First-principles data

At the DFT-PBEsol level, RbK3Na4S4 [I4mm] (+3.6% shear strain between [100] and [001]) (remark: without LO-TO splitting) shows a highest optical phonon frequency at Γ of 240 cm⁻¹.
At the DFT-HSE06 level, KTlI2 [R3m] (+4.5% uniaxial strain along [11-20]) (remark: without LO-TO splitting) shows a highest optical phonon frequency at Γ of 100 cm⁻¹.
According to DFT-r2SCAN, AuCuAl₂Se₄ [I4̄] (shear strain of +1.12% between the [100] and [001] directions) (remark: without LO-TO splitting) has a highest optical phonon frequency at Γ of 367 cm⁻¹.
At the PBEsol+U level, BaNiF6 [R-3] (remark: without LO-TO splitting) shows a highest optical phonon frequency at Γ of 650 cm⁻¹.
According to DFT-PBEsol, TiTaWAl [F-43m] (remark: without LO-TO splitting) has a highest optical phonon frequency at Γ of 324 cm⁻¹.
At the SevenNet-0 (machine-learned potential) level, Ti₃Mo₂ [R3̄m] (remark: without LO-TO splitting) shows a highest optical phonon frequency at Γ of 176 cm⁻¹.
According to DFT-r2SCAN, K3LuNb2O8 [P-3m1] (remark: without LO-TO splitting) has a highest optical phonon frequency at Γ of 897 cm⁻¹.
At the GFN1-xTB (tight binding) level, B20 CoSi (+2.4% [110] uniaxial strain) (remark: without LO-TO splitting) shows a highest optical phonon frequency at Γ of 412 cm⁻¹. Experimentally, unstrained CoSi (B20 cubic, P213) has a highest zone-centre phonon of 423.4 cm⁻¹ (single crystal, 40 K, inelastic neutron scattering).
According to DFT-PBEsol, K2PtCl6-type Rb₂WCl₆ (remark: without LO-TO splitting) has a highest optical phonon frequency at Γ of 349 cm⁻¹. Experiment gives Rb2WCl6 (Fm-3m) a highest zone-centre phonon of 348 cm⁻¹ (powder, Raman).
According to r²SCAN+rVV10, PdTeSe [P2₁/c] (uniaxially strained by +1.6% along [010], zero transverse strain) (remark: without LO-TO splitting) has a highest optical phonon frequency at Γ of 226 cm⁻¹.
According to DFT-PBEsol, LaLuCu2O2Se2 [P4mm] (-1% biaxial strain in the (100) plane) (remark: without LO-TO splitting) has a highest optical phonon frequency at Γ of 496 cm⁻¹.
According to DFT-HSE06, MgHgS₂ [P3m1] (+2.25% [11̄00] uniaxial strain) (remark: without LO-TO splitting) has a highest optical phonon frequency at Γ of 357 cm⁻¹.
At the DFT-r2SCAN level, SrNiRuGe₂ [I4̄m2] (biaxially strained by -3% in the (001) plane) (remark: without LO-TO splitting) shows a highest optical phonon frequency at Γ of 303 cm⁻¹.
At the PBE0 level, NaLiAu₂F₈ [C2/m] (biaxially strained by +1.2% in the (001) plane) (remark: without LO-TO splitting) shows a highest optical phonon frequency at Γ of 616 cm⁻¹.
According to MACE-MPA-0 (machine-learned potential), NbMoCu6 [P4/mmm] (remark: without LO-TO splitting) has a highest optical phonon frequency at Γ of 232 cm⁻¹.
At the DFT-PBEsol level, MgCd₂S₃ [P3m1] (biaxially strained by -1% in the (0001) plane) (remark: without LO-TO splitting) shows a highest optical phonon frequency at Γ of 373 cm⁻¹.
According to DFT-HSE06, rock-salt ScSe [Fm3̄m] (biaxially strained by +1% in the (001) plane) (remark: without LO-TO splitting) has a highest optical phonon frequency at Γ of 252 cm⁻¹.
At the DFT-r2SCAN level, open-framework Si (Si24) [Cmcm] (+1.6% uniaxial strain along [010]) (remark: without LO-TO splitting) shows a highest optical phonon frequency at Γ of 524 cm⁻¹. In the lab, unstrained Si (Fd-3m) shows a highest zone-centre phonon of 523 cm⁻¹ (298 K, Raman scattering).
At the EAM (force field) level, hexagonal close-packed Ti (remark: without LO-TO splitting) shows a highest optical phonon frequency at Γ of 317 cm⁻¹.
At the DFT-r2SCAN level, Na₄KH₅ [R3̄m] (remark: without LO-TO splitting) shows a highest optical phonon frequency at Γ of 922 cm⁻¹.
At the DFT-r2SCAN level, double perovskite Sr2AlTaO6 [Fm-3m] (+2.4% uniaxial strain along [001]) (remark: without LO-TO splitting) shows a highest optical phonon frequency at Γ of 862 cm⁻¹.
At the MACE-MPA-0 (machine-learned potential) level, Nb₂Ni₃ [Immm] (same cell size and shape as Nb₂Pt₃) (remark: without LO-TO splitting) shows a highest optical phonon frequency at Γ of 144 cm⁻¹.
According to DFT-PBEsol, AgSn₂ [Pnnm] (remark: without LO-TO splitting) has a highest optical phonon frequency at Γ of 175 cm⁻¹.
At the DFT-HSE06 level, TaNb₅S₆ [P3̄1m] (biaxially strained by +1% in the (0001) plane) (remark: without LO-TO splitting) shows a highest optical phonon frequency at Γ of 390 cm⁻¹.
At the DFT-HSE06 level, Ga₂S₂Te [Cc] (remark: without LO-TO splitting) shows a highest optical phonon frequency at Γ of 392 cm⁻¹.
At the BEEF-vdW level, LiZrRhPb [F4̄3m] (remark: without LO-TO splitting) shows a highest optical phonon frequency at Γ of 346 cm⁻¹.
At the DFT-r2SCAN level, Mg₃CdO₄ [Cmmm] (P = 5 GPa) (remark: without LO-TO splitting) shows a highest optical phonon frequency at Γ of 617 cm⁻¹.
At the PET-MAD-S 1.6 (machine-learned potential) level, Cu2InGaTe4 [I-42m] (+0.5% biaxial strain in the (001) plane) (remark: without LO-TO splitting) shows a highest optical phonon frequency at Γ of 209 cm⁻¹.
At the PET-MAD-S 1.6 (machine-learned potential) level, Rb₂Ag₂SeTe [P6̄m2] (-3% (101̄0) biaxial strain, out-of-plane dimension fixed) (remark: without LO-TO splitting) shows a highest optical phonon frequency at Γ of 176 cm⁻¹.
According to MACE-MPA-0 (machine-learned potential), MgAg₅ [F4̄3m] (remark: without LO-TO splitting) has a highest optical phonon frequency at Γ of 243 cm⁻¹.
At the DFT-PBEsol level, LaYCo [Immm] (remark: without LO-TO splitting) shows a highest optical phonon frequency at Γ of 187 cm⁻¹.
According to r²SCAN+D4, MgZn₃S₃Te [Pmn2₁] (remark: without LO-TO splitting) has a highest optical phonon frequency at Γ of 356 cm⁻¹.